First-principles data

Formula; Symmetry; Case; lab value; Functional; Result
Pd; Fm-3m; -; C44 = 71.2 GPa (0 K, low-temperature limit), Poisson's ratio = 0.39 (fcc), longitudinal speed of sound = 4540 m/s (fcc, 293 K), transverse speed of sound = 1900 m/s (fcc), Debye temperature = 274 K (low-temperature value); GGA-PBEsol; "elastic constant C44 76.21 GPa; Poisson's ratio (Hill average) 0.383; longitudinal speed of sound in a polycrystal 4.745 km/s; transverse speed of sound in a polycrystal 2.069 km/s; elastic Debye temperature 285.1 K"
PtNbS2Se2; P3m1, no. 156; -; -; PBE+D3(BJ); formation energy -0.47 eV per atom
RhPtPb4; Cmme, no. 67; +2% uniaxial strain along [100], other dimensions held; -; GGA-PBE; "energy relative to the unstrained cell 3.233 meV/atom; uniaxial stress, positive in tension 2.157 GPa"
β-HGaO2; -; at 10 GPa; HGaO2 (Pnma) at ambient pressure: volume = 8.22 Å³/atom (293 K, diffraction); r²SCAN; volume 7.5 Å³ per atom